Calculated properties

We ran rSCAN on w-BN (-3% uniaxial strain parallel to [11-20]) and found that its strain energy Es is 17.32 meV per atom and its σ (uniaxial, tension positive) is -31.87 GPa.
When BS (P-3m1) is calculated with DD-r2SCANH, the theoretical minimum direct energy gap is 4.568 eV.
When ScGaAl2N4 (Cmmm) (+1.2% uniaxial strain parallel to [100]) is calculated with TM, the mean atomic volume is 9.5 A^3/atom.
When BaCa (Fd-3m) is calculated with r2SCAN+SOC (remark: doubtful), the average DOS within approximately ±0.2 eV of the Fermi level is 1.157 states/eV per atom and the mean carrier speed at the Fermi energy is 2.304 10⁵ m/s.
When VCr2Rh9 (P-3m1) is calculated with r2SCAN, the density is 11.07 g/cc, the mean distance to the closest neighbouring atom is 2.657 Å, the unit-cell edge length a is 5.348 Å, the unit cell dimension c is 6.547 Å and the avg. NN distance at the V site (12 neighbors) is 2.665 Å.
When ilmenite-type NaNbO3 (R-3) (+1% equibiaxial strain in (0001)) is calculated with vdW-DF2, the strain energy Es is 1.976 meV per atom and the average in-plane stress (tensile positive) is 2.487 GPa.
We ran r2SCAN+rVV10 on Sr2SnI6 (C2/m) and found that its theoretical minimum direct energy gap is 2.778 eV.
We ran r2SCAN+rVV10 on Hf4S3Se3Te2 (P3m1) and found that its elastic modulus C33 is 34.48 GPa, its elastic modulus C44 is 7.46 GPa and its Poisson's ratio (Voigt–Reuss–Hill average) is 0.243.
When Hf4Ti4BiAsSb2 (Amm2) is calculated with revTPSS (remark: doubtful: it includes the strain energy of another functional's geometry), the E_f is -0.57 eV/atom.
We ran r2SCAN on ScAlN2 (R-3m) (+1% equibiaxial strain in (0001)) and found that its mean atomic volume is 10.0 A^3/atom.
We ran HSE06 on Sr2CdO3 (Imm2) (+1.6% equibiaxial strain in (001)) and found that its theoretical band-gap energy is 2.73 eV.
When Au3CuAg2 (C2/m) (+1.5% uniaxial strain parallel to [010]) is calculated with PBEsol, the lowest q = 0 optical phonon frequency ν_opt (minus sign if imaginary) is 65.25 cm^-1.
When Rb2BaSrI6 (R3) is calculated with r2SCAN, the theoretical band-gap energy is 4.67 eV.
When alpha-Si3N4 (P31c) ([0001]–[11-20] shear strain: +2.25%) is calculated with r2SCAN, the lowest q = 0 optical phonon frequency ν_opt (minus sign if imaginary) is 202.7 cm^-1, the one-third of the trace of the high-frequency dielectric tensor is 4.018 and the directionally averaged long-wavelength refractive index is 2.005. Experimentally, unstrained Si3N4 (phase not stated) has an electronic permittivity of 4. Experimentally, unstrained Si3N4 (α, P31c) has a refractive index of 2.1 (single crystal).
We ran LDA on BeGeAs2 (I-42d) and found that its theoretical minimum direct energy gap is 0.929 eV.
When ZnInAl (P4/nmm) is calculated with HSEsol+SOC (remark: doubtful), the average DOS within approximately ±0.4 eV of the Fermi level is 0.289 states/eV per atom.
When PtN2O2 (R-3m) (at 1 GPa) is calculated with rev-vdW-DF2 (remark: without LO-TO splitting), the highest-frequency Γ mode without LO–TO splitting is 2340 cm^-1.
We ran r2SCAN on ScAgZnAl (F-43m) (+1% biaxial strain in the (001) plane) (remark: doubtful: the average over energy may be far from the value at the Fermi level itself, and can even change the other way) and found that its average DOS within approximately ±0.2 eV of the Fermi level is 0.287 states/eV per atom.
When Ba3AlO4F (I4/mcm) is calculated with r2SCAN, the mean atomic volume is 16.7 A^3/atom.
When CdHg5Te6 (P31m) is calculated with r2SCAN, the density is 7.329 g/cc, the mean distance to the closest neighbouring atom is 2.844 Å, the unit-cell edge length a is 8.035 Å, the unit cell dimension c is 7.621 Å, the average distance from Cd to its 4 nearest neighbors is 2.842 Å and the average distance from Hg to its 4 nearest neighbors is 2.848 Å.
When hexagonal WSi2 (P6222) (under uniaxial strain of +1% in the [1-100] direction, other dimensions fixed) is calculated with sX-LDA, the theoretical minimum direct energy gap is 0.870 eV.
When Pb2Sb2O7 (C2/m) is calculated with LDA, the mean atomic volume is 17.8 A^3/atom. In the lab, Pb2Sb2O7 (Fd-3m) shows a volume of 12.78 Å³/atom (diffraction).
We ran r2SCAN on AlN (R3m) and found that its lowest q = 0 optical phonon frequency ν_opt (minus sign if imaginary) is 145.0 cm^-1, its mean phonon thermal conductivity κph at a temperature of 300 K is 226.7 W/(m K), its phonon thermal conductivity perpendicular to the c-axis at 300 K is 251.4 W/(m K) and its average lattice thermal conductivity of the isotopically pure crystal at 300 K is 227.0 W/(m K). In experiments on AlN (P63mc), the thermal conductivity is 170 W/(m K) (packaging material). In experiments on AlN (wurtzite, P63mc), the thermal conductivity is 2.85 W/(cm K) (300 K, highest measured value).
When Hf2ZrIr6Pt3 (C2/m) (+1.5% equibiaxial strain in (001)) is calculated with HSEsol, the theoretical band-gap energy is 0.00 eV.